{"compound": "WMnGa2O8", "space_group": "Cmmm", "method": "HSE06", "net moment [μB per atom]": 0.25}
{"compound": "CsCaP", "space_group": "P4/nmm", "system": "Sc substituting for Ca, 1 in 8", "method": "AM05", "remark": "doubtful: it includes the strain energy of another functional's geometry", "substitution energy [eV]": 0.59}
{"compound": "ZnSrSb2(100) surface", "space_group": "I4/mmm", "system": "film 4.4 angstroms in thickness", "method": "HSE06", "remark": "doubtful: it includes the strain energy of another functional's geometry", "surface energy [J/m²]": 0.42}
{"compound": "Ga5HfMg2(100) surface", "space_group": "I4/mmm", "system": "film 6.0 angstroms in thickness", "method": "HISS", "computed band gap [eV]": 0.00}
{"compound": "FeAl6", "space_group": "Cmcm", "system": "Na substituting for Al (site 2 of 3), 1 in 24", "method": "HSE06", "density of states within about 0.4 eV of the Fermi level [states/eV per atom]": 0.207}
{"compound": "ordered In0.75Ga0.25As", "space_group": "R3m", "system": "neutral fluorine at an interstitial site, 48 atoms/cell", "method": "HSE06", "computed widest gap near the Fermi level [eV]": 0.309, "computed gap between filled and empty levels [eV]": 0.000, "observed": "undoped In0.75Ga0.25As (alloy, F-43m): band gap = 0.57 eV (12 K, band-to-band photoluminescence peak)"}
{"compound": "ZnPt2Ge2", "space_group": "P-3m1", "method": "LDA", "remark": "doubtful: it includes the strain energy of another functional's geometry", "energy of formation [eV per atom]": -0.35}
{"compound": "1T-TiSe2", "space_group": "P-3m1", "system": "Fe substituting for Ti, 1 in 9", "method": "PET-OMat-S (machine-learned potential)", "remark": "doubtful: it includes the strain energy of another functional's geometry", "substitution energy [eV]": 2.84}